Calculated properties

## tetragonal PbZrO3 (P4mm)
PET-OMAD-S (machine-learned potential) results
average volume per atom: 14.4 Å³/atom
experiment: PbZrO3 (Pbam): volume = 14.25 Å³/atom (300 K, diffraction)